Computed values

Calculations on ZnSnS3 (R3c) with PBE+D3(BJ) yield an E_f of -0.53 eV per atom.

Calculations on NaAlGe (P4/nmm) with optB86b-vdW (remark: doubtful: it includes the strain energy of another functional's geometry) yield an E_f of -0.22 eV per atom.

Calculations on a sheet of CuSnO2 (P4mm) (1 layer) with PBE+D3 (remark: doubtful: it includes the strain energy of another functional's geometry) yield an E_f of -0.76 eV per atom.

Calculations on CsScBr3 (Pm-3m) with PBEsol yield an E_f of -1.77 eV per atom.

Calculations on a sheet of Hf2S3Se (Cm) (1 layer) with PBE+D3(BJ) yield an E_f of -1.52 eV per atom.

Calculations on Ni3AuIn2 (I4mm) with PBE (remark: doubtful: it includes the strain energy of another functional's geometry) yield an E_f of -0.01 eV per atom.

With PET-OMat-S (machine-learned potential), we obtain for Mg3RuC4 (Immm) an E_f of 0.16 eV per atom.

With PET-OMAD-S (machine-learned potential), we obtain for Sr3Zn6Sb5As (P31m) an E_f of -0.50 eV per atom.

Calculations on a free-standing 2D crystal of TiPtSe2STe with PBEsol yield an E_f of -0.69 eV per atom.

Calculations on ZrBe5 (R32) with PW91 yield an E_f of 0.34 eV per atom.

With PBEsol, we obtain for PbSiGe2 (Pmn21) an E_f of 0.19 eV per atom.

Calculations on AgCuIn6 (C2/m) with PBE yield an E_f of 0.05 eV per atom.

When PtAl2 (Fm-3m) is measured, the formation enthalpy is -252 kJ/mol, or -0.8706 eV/atom (quoted from the de Boer and Pretorius compilations). Calculations on fluorite-type platinum dialuminide with PBEsol yield an E_f of -0.85 eV per atom.

With PBEsol, we obtain for ordered TiGa0.5Al0.5 (Pmmm) an E_f of -0.47 eV per atom.

Calculations on MgCdZn2O4 (Amm2) with PBEsol yield an E_f of -1.61 eV per atom.

Calculations on ordered TiTa0.5Nb0.5Si4 (Pm) with PET-MAD-S 1.6 (machine-learned potential) yield an E_f of -0.48 eV per atom.